C6H2Cl2Te4 (P21/c)
functional: rVV10
volume: 19.9 Å³ per atom

La4Ni3PtO10 (P-1), -3% biaxial strain in the (001) plane, other dimensions held
functional: HSE06
net moment: 0.22 μB per atom

RbF (Fm-3m), on the lattice of CsF
functional: LDA
computed band gap: 5.03 eV
measured: unstrained RbF (NaCl structure, Fm-3m): band gap 10.35 eV

MgLaAgPb2 (I-4m2)
functional: optB88-vdW
computed band gap: 0.00 eV

Pt6NiFe (I4/mmm)
functional: r2SCAN
net moment: 0.81 μB per atom

antimony tribromide (P-31m)
functional: r2SCAN+rVV10
elastic constant C33: 19.00 GPa
elastic constant C44: 4.24 GPa
Poisson's ratio (Hill average): 0.281

chromium monoboride (P63/mmc)
functional: PBEsol
volume: 8.9 Å³ per atom
measured: CrB (Cmcm): volume 8.50 Å³/atom (diffraction)

VOCl3 (Aem2)
functional: rev-vdW-DF2
volume: 27.0 Å³ per atom

Pd2Ni (P-3m1)
functional: WC
density of states within about 0.2 eV of the Fermi level: 1.576 states/eV per atom
mean Fermi velocity: 2.793 10⁵ m/s
spin polarisation near the Fermi level: -73.68 %
largest spin moment on one atom: 0.945 μB

Ni3Mn3Fe (R3m), uniaxial strain ∥ [0001]: -0.8%
functional: r2SCAN
density of states within about 0.2 eV of the Fermi level: 1.446 states/eV per atom
energy relative to the unstrained cell: 0.879 meV/atom
uniaxial stress, positive in tension: -3.708 GPa

InBa5 (P4/mmm)
functional: PBEsol
bulk modulus: 10 GPa

C5H4N2Se2 (P21/m), biaxial ε∥ = -1%, (010) plane
functional: r2SCAN+D3(BJ)
lattice constant a: 6.740 Å
lattice constant b: 5.655 Å
lattice constant c: 8.119 Å
density: 2.751 g/cm³
mean distance to the nearest neighbour: 1.258 Å
shortest distance from H to its first shell of neighbours: 1.027 Å

CoNi7Si2Ge2 (Pm), at 15 GPa
functional: WC
computed band gap: 0.00 eV

Cu2BeGeS4 (Ama2)
functional: r2SCAN
remark: doubtful: two programs disagree under PBEsol
refractive index at 589 nm: 3.057

ZrAg3NaSe2S2 (Cmm2)
functional: HSE06
onset of strong absorption (10 per μm): 3.571 eV
reflectance at 589 nm: 17.74 %
refractive index at 589 nm: 2.456
extinction coefficient at 589 nm: 0.000
refractive index at 193 nm: 1.852
extinction coefficient at 193 nm: 1.193

Au5Cr (Cmmm), uniaxial strain ∥ [010]: -2.4%
functional: PET-OMat-S (machine-learned potential)
energy relative to the unstrained cell: 1.384 meV/atom
uniaxial stress, positive in tension: -1.001 GPa

Co3Pt2Mn (C2/m), uniaxial strain ∥ [010]: +0.75%
functional: PBEsol
lattice constant a: 8.213 Å
lattice constant b: 3.694 Å
lattice constant c: 5.183 Å
density: 13.87 g/cm³
mean distance to the nearest neighbour: 2.566 Å
shortest distance from Mn to its first shell of neighbours: 2.558 Å

HZO (I41/a)
functional: PBEsol
volume: 10.9 Å³ per atom

Mo2S2SeTe (P3m1), biaxial ε∥ = -3%, (0001) plane
functional: HSE03
computed smallest direct gap: 1.568 eV

HfMoSn2S8 (C2/m), +1.6% biaxial strain in the (001) plane
functional: PET-OMAD-S (machine-learned potential)
energy relative to the unstrained cell: 2.909 meV/atom
mean in-plane stress, positive in tension: 1.268 GPa

Mo3Ti5 (P4/mmm)
functional: BEEF-vdW
remark: doubtful: it includes the strain energy of another functional's geometry
energy of formation: -0.04 eV per atom

Y4CaSrO8 (F-43m), biaxial ε∥ = -0.8%, (001) plane
functional: HSE06
computed smallest direct gap: 5.750 eV

MoB-type tungsten monoboride
functional: LDA
density of states within about 0.2 eV of the Fermi level: 0.300 states/eV per atom

GeO2 (Pbca)
functional: r2SCAN
remark: doubtful
hole mass (harmonic mean over directions): 3.687 m_e

C5H5N3O (P-1)
functional: vdW-DF3-opt1
volume: 9.0 Å³ per atom
measured: volume 9.55 Å³/atom (10 K, diffraction)

Cu2La3Ge4 (C2/m), uniaxial strain ∥ [100]: +2.4%
functional: r2SCAN
density of states within about 0.2 eV of the Fermi level: 0.430 states/eV per atom
energy relative to the unstrained cell: 4.500 meV/atom
uniaxial stress, positive in tension: 2.765 GPa

aluminum selenide (Pna21), uniaxial strain ∥ [100]: +1.6%
functional: evGW0@r2SCAN
computed smallest direct gap: 2.055 eV
measured: unstrained Al2Se3 (wurtzite, P63mc): band gap 3.1 eV (298 K)

Sn6GePb5 (P3m1)
functional: PBEsol
volume: 36.2 Å³ per atom

AlB2-type manganese diboride
functional: PBEsol
remark: not the ground state
net moment: 0.57 μB per atom
measured: saturation moment per atom 0.0833 μB (AlB2 type, bulk magnetic measurements)

PbAu6Sr2 (Fm-3m)
functional: TPSS
remark: doubtful: it includes the strain energy of another functional's geometry
energy of formation: -0.36 eV per atom

Ti3Te2Se (R32), on the lattice of Zr3Te2Se
functional: PBEsol
bulk modulus: 52 GPa

LT-PtTiGe, uniaxial strain ∥ [110]: -0.75%
functional: HSE06
computed smallest direct gap: 2.550 eV
hole mass (harmonic mean over directions): 0.634 m_e
energy relative to the unstrained cell: 0.609 meV/atom
uniaxial stress, positive in tension: -1.485 GPa